ErAu2 (space group I4/mmm); r²SCAN+D3; energy of formation: -1.0 eV/atom
cementite (iron carbide); OFR2; energy of formation: 0.1 eV/atom; vs measured: formation enthalpy = 5.98 kcal/mol (orthorhombic, 298 K)
CsCdAuS₂ (space group No. 67); MS2; energy of formation: -0.7 eV/atom
Na₂MnGe₂Se₆ (space group No. 140); PBE0; energy of formation: -0.8 eV/atom
orthorhombic Ag₈SnSe₆; HSE06 hybrid DFT (remark: it relaxed far from the starting structure); energy of formation: -0.3 eV/atom; vs measured: formation enthalpy = -320.4 kJ/mol (298 K, EMF)
LuCoC2 (space group Amm2); RPBE; energy of formation: -0.3 eV/atom
Pd₂Ga (space group No. 62); BEEF-vdW, with its ensemble's spread; energy of formation: -0.6 eV/atom; vs measured: formation enthalpy = -193 kJ/mol (give or take 0.021, by high-temperature direct synthesis calorimetry)
Ag2In2GeSe6 (space group Cc); r2SCAN meta-GGA; energy of formation: -0.5 eV/atom
Pd₂HfIn (space group No. 225); DFT (PBE); energy of formation: -0.7 eV/atom
cubic BaTiO3 (space group Pm-3m); vdW-DF3-opt2; energy of formation: -3.4 eV/atom; vs measured: BaTiO3 (tetragonal, P4mm): formation enthalpy = -1641 kJ/mol
cubic ruthenium diselenide; revPBE; energy of formation: -0.3 eV/atom; vs measured: formation enthalpy = -161.5 kJ/mol (pyrite type, 298 K)
α-chromia; optB86b-vdW; energy of formation: -2.1 eV/atom; vs measured: formation enthalpy = -1139.7 kJ/mol (298 K)
calcite-type iron borate; B3LYP; energy of formation: -2.2 eV/atom
Bi12SiO20 (space group I23); r2SCAN meta-GGA; energy of formation: -1.5 eV/atom
Th3P4-type La₃Se₄; r²SCAN+D3; energy of formation: -2.3 eV/atom; vs measured: formation enthalpy = -1340 kJ/mol (298 K)
erbium chloride (space group No. 12); vdW-DF3-opt2; energy of formation: -2.5 eV/atom; vs measured: formation enthalpy = -995 kJ/mol (monoclinic AlCl3 type, 298 K, calorimetry)
PdTe2 (space group P-3m1); DFT (PBE); energy of formation: -0.3 eV/atom; vs measured: formation enthalpy = -75.75 kJ/mol (298.15 K, solution calorimetry)
antimonselite (antimony selenide); optB86b-vdW; energy of formation: -0.3 eV/atom; vs measured: formation enthalpy = -127.7 kJ/mol (298 K)
goslarite (ZnSO₄·7H₂O); PBE0; energy of formation: -1.2 eV/atom; vs measured: formation enthalpy = -735.79 kcal/mol for ZnSO4(H2O)7 (298 K)
titanium trisulfide (space group No. 11); B3LYP (remark: it relaxed far from the starting structure); energy of formation: -1.1 eV/atom
molybdenum borocarbide (space group No. 63); DFT (PBE); energy of formation: -0.3 eV/atom
silver iodate (space group No. 29); DFT (PBE); energy of formation: -0.3 eV/atom; vs measured: formation enthalpy = -171.1 kJ/mol (298 K)
NaB3O5 (space group P21/c); RPBE; energy of formation: -2.3 eV/atom; vs measured: formation enthalpy = -2.6476 eV/atom (monoclinic, 298 K)
monoclinic NiP2 (space group C2/c); BEEF-vdW; energy of formation: -0.3 eV/atom; vs measured: formation enthalpy = -40 kcal/mol, or -0.578 eV/atom (298 K)